Q: What does HSE06@PBE give for the (010) facet of orthorhombic CdZnO2 [Pmc2_1] (d_slab = 18.2 Å)?
A: The calculated E_gap is 1.45 eV.

Task: estimate the PET-MAD-S 1.6 (machine-learned potential) result for a neutral C-site vacancy (v_C) (next to 2 V and 4 Zr) in tetragonal ZrVC2 [P4/mmm] (+1.5% biaxial (001) strain, 32-atom supercell, elemental reference states).
Answer: E_f 0.68 eV

Task: estimate the PBEsol result for a (110) film of Mo (about 9 Å thick).
Answer: density of states within about 0.2 eV of the Fermi energy 0.968 states/eV per atom

Q: What does PBE give for orthorhombic BaCaAl2Ga6 [C222]?
A: The ρ_calc is 4.886 g/cm^3, the average nearest-neighbor distance ⟨dNN⟩ is 2.778 Å, the unit cell dimension a is 6.314 Å, the lattice constant b is 11.04 Å, the lattice parameter c is 6.336 Å and the avg. distance from Al to its 4 NNs is 2.678 Å.

Task: estimate the PBEsol result for a film, in (110) orientation, of AuIn (ca. 8 Å thick, outermost gold exchanged for silver).
Answer: average nearest-neighbor distance ⟨dNN⟩ 2.922 Å, thickness between the outermost atoms 5.236 Å and minimum distance d_min from a substitution site to any atom in the rest of the slab 2.991 Å

When ZrTiO4 (alloy, Pbcn) is measured, the band gap is 3.65 eV (diffuse reflectance at room temperature).
Q: What does HSEsol give for tetragonal ZrTiO4 (zirconium titanate) [I-4m2]?
A: The calculated smallest direct gap is 3.937 eV.

Task: estimate the HSE06@PBE result for Cd4HgSe2Te3 [Imm2].
Answer: calculated largest energy gap near the Fermi level 0.816 eV and calculated HOMO-LUMO energy gap ΔEHL 0.816 eV

Q: What does LDA (VWN) give for a substitutional Ge impurity at the Si site (Ge_Si) in full-Heusler Co2FeSi (25% Ge doping) (remark: doubtful)?
A: The density of states within about 0.4 eV of the Fermi energy is 0.871 states/eV per atom and the degree of spin polarisation around EF is -51.55 %.

Q: What does LDA give for a sheet of 1T-HfS2 [P-3m1] (1 layer)?
A: The average electron effective mass is 0.40 m₀.

Task: estimate the PW91 result for the (100) facet of β-NaFeO2-type magnesium silicon nitride (d_slab = 10.6 Å) (remark: doubtful: it includes the strain energy of another functional's geometry).
Answer: E_surf 1.87 J/m²

Q: What does HSEsol give for a neutral Ti-site vacancy (V_Ti) in orthorhombic Ti2SiGeO8 [Immm] (supercell of 36 atoms)?
A: The calculated largest energy gap near the Fermi level is 1.701 eV, the calculated HOMO-LUMO energy gap ΔEHL is 0.000 eV, the total magnetization of the cell is 4 μ_B and the largest atomic spin magnetic moment is 0.705 μ_B.

Q: What does PBE+D3(BJ) give for a freestanding sheet of monoclinic SnGeS2Se2 [Pm] (2-layer slab) (remark: doubtful)?
A: The IP is 6.13 eV.

Q: What does PBEsol give for a neutral interstitial C atom (C_i) in trigonal TaWMo2N4 [P3m1] (32-atom host supercell, chemical potentials taken from the elemental phases)?
A: The E_f is 4.32 eV.

Task: estimate the PBEsol+D3(BJ) result for a neutral As-site vacancy (V_As) (site 5 of 5) in trigonal Ga6PAs5 [P3m1] (supercell of 36 atoms) (remark: doubtful).
Answer: total magnetization of the cell 0.002 μ_B and largest atomic spin magnetic moment 0.000 μ_B

Q: What does PBE0 give for trigonal InGa2PAs2 [P3m1]?
A: The calculated E_gap is 1.18 eV.

Task: estimate the PBEsol result for the (001) surface of rock-salt YAs [Fm-3m] (8.7 Å film).
Answer: E_surf 0.78 J/m²

Task: estimate the PET-OMAD-S (machine-learned potential) result for Cs2ClBr [R-3m].
Answer: elastic stiffness coefficient c44 9.94 GPa

Task: estimate the PBE result for a freestanding sheet of TaSe2 (tantalum(IV) selenide).
Answer: unit cell dimension a 3.470 Å and thickness between the outermost atoms 3.360 Å

Q: What does PBE give for the (100) facet of tetragonal ZrAgZnC2 [I-4m2] (d_slab = 4.1 Å)?
A: The E_surf is 0.86 J/m².

Q: What does HSE06@PBE give for SnSiGeO6 [P1]?
A: The calculated E_gap is 4.87 eV.

As measured, undoped Si3N4 (amorphous) has a band gap of 5.0 eV (298 K).
Task: estimate the HSE06 result for a neutral Si-site vacancy (V_Si) in willemite-II trisilicon tetranitride (supercell of 28 atoms).
Answer: calculated largest energy gap near the Fermi level 3.003 eV, calculated HOMO-LUMO energy gap ΔEHL 1.486 eV, total magnetization of the cell 4 μ_B and largest atomic spin magnetic moment 0.532 μ_B

Task: estimate the PBE result for a film, in (0001) orientation, of Ag (elemental silver) (ca. 7 Å thick, outermost silver exchanged for copper) (remark: doubtful).
Answer: vacuum work function 4.57 eV

Task: estimate the MACE-MPA-0+D3(BJ) (machine-learned potential) result for CdHg3I5Br3 [Pmm2].
Answer: E_f -0.72 eV/atom

Task: estimate the PBE result for the (100) surface of Au3CuSn4 [C2/m] (16.5 Å film).
Answer: density of states within about 0.2 eV of the Fermi energy 0.464 states/eV per atom